Simulation summary

- Sr2Sb2O2Se3 (C2/c, #15): DFT-HSE06 computed Eg 2.1 eV; vs measured: Sr2Sb2O2Se3 (P21/c): optical gap 1.72 eV (at an unstated temperature, by diffuse reflectance, on a powder)
- Mn2B (P4/mmm): DFT-r2SCAN computed Eg 0.0 eV; vs measured: Mn2B (phase not stated): band gap 0 eV (a metal, no gap)
- alpha-sodium manganese(III) oxide: DFT-PBE computed Eg 0.0 eV
- Zn2NiAl3O8 (R3m, #160): r²SCAN+U computed Eg 0.0 eV
- Tl4Pb3Se3S2 (R-3m): r²SCAN+rVV10 computed Eg 0.0 eV
- BaZnI4 (I41/a): HSEsol computed Eg 3.5 eV
- HfO2 (P42/nmc): DFT-r2SCAN computed Eg 5.2 eV; vs measured: HfO2 (phase not stated): band gap 5.8 eV (approximate)
- CsGaO2 (Immm): DFT-r2SCAN computed Eg 3.6 eV